Simulation summary

[MACE-MPA-0 (machine-learned potential)] orthorhombic PdNiSi₂ (No. 26): cell volume per atom = 13.4 Å^3/atom
[PBEsol] YN (P63/mmc), started as NiAs type: cell volume per atom = 14.6 Å^3/atom; vs experiment: YN (Fm-3m): volume = 14.50 Å³/atom (diffraction)
[MACE-MPA-0 (machine-learned potential)] monoclinic SbGa₇PAs₇ (No. 8): formation energy from the elements = -0.26 eV per atom
[vdW-DF-C09] Ru4GeSi3 (R3), on the lattice of Ni4GeSi3 (remark: doubtful: the gap is so narrow that the bands may be crossed or inverted): theoretical lowest direct bandgap = 0.225 eV
[MACE-MPA-0 (machine-learned potential)] wurtzite AlAs, with the lattice vectors of GaAs: polycrystalline shear modulus in the Voigt-Reuss-Hill approximation = 34.55 GPa, Young's modulus (Voigt–Reuss–Hill average) = 90.93 GPa, C11 = 129.7 GPa, C12 = 62.73 GPa, C13 = 50.01 GPa, C33 = 156.2 GPa; vs experiment: unstrained AlAs (F-43m): shear modulus = 44 GPa, Young's modulus = 116 GPa
[PW91] Zr2CN (R-3m), +1.5% biaxial strain in the (0001) plane, other dimensions held: density of states within about 0.2 eV of the Fermi energy = 0.263 states/eV per atom, mean carrier speed at the Fermi energy = 7.913 10⁵ m/s
[LDA] B2 ScAl (Pm-3m): cell volume per atom = 18.1 Å^3/atom
[revPBE+D3(BJ)] orthorhombic Sn₂CSi₅ (No. 35), uniaxial strain ε = -1.5% along [010]: strain energy per atom = 1.971 meV per atom, uniaxial stress σ (positive in tension) = -2.027 GPa
[LDA] monoclinic Sc₂InN₃ (No. 12): theoretical lowest direct bandgap = 1.236 eV
[RPBE] tetragonal FeSi₂ (No. 123): cell volume per atom = 12.7 Å^3/atom; vs experiment: volume = 12.47 Å³/atom (diffraction)
[PBE] hexagonal MoReS₂Se₂ (No. 187), -1% isotropic strain within the (0001) plane: theoretical bandgap energy = 0.00 eV
[PBEsol] tetragonal Sr₂HfPbO₆ (No. 123): cell volume per atom = 14.4 Å^3/atom